Computed values

Crystal & Symmetry & Theory & Mean atomic volume [A^3/atom] & experiment \\
\hline
CsMoO2(NO3)3 & C2 & r2SCAN & 16 & - \\
orthorhombic Co$_{4}$Hf$_{2}$ScGe$_{4}$ & Immm, no. 71 & r2SCAN & 15 & - \\
tetragonal Zn$_{9}$Co$_{2}$Y & I4$_{1}$/amd, no. 141 & r2SCAN & 15 & - \\
monoclinic BeH$_{2}$Br$_{2}$ & C2/c, no. 15 & r²SCAN+rVV10 & 18 & - \\
hexagonal InZrPd$_{2}$ & P6$_{3}$/mmc, no. 194 & r2SCAN & 19 & - \\
CeIrGe3 & I4mm & r2SCAN & 20 & - \\
cubic In$_{3}$S$_{4}$ & P$\bar{4}$3m, no. 215 & r²SCAN+rVV10 & 27 & In3S4 (Fd-3m): volume 22.02 Å³/atom (diffraction) \\
tetragonal Eu$_{4}$Sb$_{2}$O & I4/mmm, no. 139 & r²SCAN+rVV10 & 28 & - \\
trigonal YSiBO$_{5}$ & P3$_{1}$, no. 144 & r2SCAN & 10 & - \\
rhombohedral Ba$_{2}$SI$_{2}$ & R$\bar{3}$m, no. 166 & r²SCAN+rVV10 & 42 & - \\
monoclinic Cr$_{2}$ScYB$_{8}$ & P2/m, no. 10 & r2SCAN & 9 & - \\
rhombohedral AlMnTa & R$\bar{3}$m, no. 166 & r2SCAN & 15 & - \\
tetragonal In$_{2}$Sc$_{4}$O & I4/mmm, no. 139 & r2SCAN & 20 & - \\
monoclinic Os$_{3}$GdO$_{9}$ & P2$_{1}$/m, no. 11 & r2SCAN & 12 & - \\
NaAg2CuCl5 & Cmc21 & r²SCAN+U+rVV10 & 23 & - \\
rhombohedral PdCo$_{8}$Hf$_{3}$ & R3m, no. 160 & r2SCAN & 13 & - \\